First-principles data

With r²SCAN+D3(BJ), we obtain for C (carbon) (space group Fd-3m, no. 227) (under biaxial strain of +1% in the (111) plane) (remark: without LO-TO splitting) a highest zone-center phonon frequency of 1327 cm-1. As measured, unstrained C (diamond, Fd-3m) has a highest zone-centre phonon of 1332 cm⁻¹ (single crystal, T2g, Raman).
Calculations on HfSnO$_{4}$ (space group Cmmm, no. 65) (uniaxial strain ∥ [001]: +2.4%) with PBEsol (remark: without LO-TO splitting) yield a highest zone-center phonon frequency of 755 cm-1.
With GFN1-xTB (tight binding), we obtain for Ga$_{6}$PAs$_{5}$ (space group P3m1, no. 156) (remark: without LO-TO splitting) a highest zone-center phonon frequency of 316 cm-1.
Calculations on Ge$_{5}$Si (space group P3m1, no. 156) (at 1.5 GPa) with PET-OMat-S (machine-learned potential) (remark: without LO-TO splitting) yield a highest zone-center phonon frequency of 388 cm-1.
Calculations on Mg$_{4}$HfSiO$_{8}$ (space group C2/m, no. 12) with PBE (remark: without LO-TO splitting) yield a highest zone-center phonon frequency of 717 cm-1.
Calculations on a freestanding sheet of MnBr$_{2}$ (manganous bromide) (+0.5% in-plane biaxial strain) with PBE (remark: without LO-TO splitting) yield a highest zone-center phonon frequency of 216 cm-1.
Calculations on ordered Ge$_{0.25}$Si$_{0.75}$ (space group C2, no. 5) (under biaxial strain of -4.5% in the (001) plane) with MACE-MPA-0 (machine-learned potential) (remark: without LO-TO splitting) yield a highest zone-center phonon frequency of 458 cm-1. In the lab, Ge0.25Si0.75 (diamond-type random alloy, Fd-3m) shows a highest zone-centre phonon of 502 cm⁻¹ (film, 300 K, Raman scattering).
With PET-MAD-S 1.6 (machine-learned potential), we obtain for ordered AlAs$_{0.5}$Sb$_{0.5}$ (space group P-4m2, no. 115) (uniaxial strain ∥ [110]: -2%) (remark: without LO-TO splitting) a highest zone-center phonon frequency of 360 cm-1.
With PBEsol, we obtain for SrLaGaO$_{4}$ (strontium lanthanum gallate) (space group I4mm, no. 107) (remark: without LO-TO splitting) a highest zone-center phonon frequency of 649 cm-1. Experimentally, SrLaGaO4 (alloy, I4/mmm) has a highest zone-centre phonon of 663.2 cm⁻¹ (300 K, infrared reflectance fit).
Calculations on half-Heusler HfNiSi with rSCAN (remark: without LO-TO splitting) yield a highest zone-center phonon frequency of 317 cm-1.
With r2SCAN, we obtain for Ir (iridium) (space group Fd-3m, no. 227) (remark: without LO-TO splitting) a highest zone-center phonon frequency of 322 cm-1.
With r2SCAN, we obtain for a sheet of WMoS4 (remark: without LO-TO splitting) a highest zone-center phonon frequency of 459 cm-1.
Calculations on Zn$_{2}$CuGeO$_{4}$ (space group R3m, no. 160) with SevenNet-0 (machine-learned potential) (remark: without LO-TO splitting) yield a highest zone-center phonon frequency of 526 cm-1.
With PBE, we obtain for zinc-blende GaSb (space group F-43m) (remark: without LO-TO splitting) a highest zone-center phonon frequency of 212 cm-1. As measured, GaSb (F-43m) has a highest zone-centre phonon of 225.6 cm⁻¹ (zinc blende, Raman scattering).
Calculations on 3C-carborundum (space group F-43m, no. 216) (under biaxial strain of -2% in the (111) plane) with PBEsol (remark: without LO-TO splitting) yield a highest zone-center phonon frequency of 826 cm-1. In experiments on unstrained SiC (3C (zinc blende), F-43m), the highest zone-centre phonon is 797.5 cm⁻¹ (292 K, FTIR reflectance).
Calculations on MgCu$_{2}$Te$_{2}$ (space group P-4m2, no. 115) with PBE (remark: without LO-TO splitting) yield a highest zone-center phonon frequency of 247 cm-1.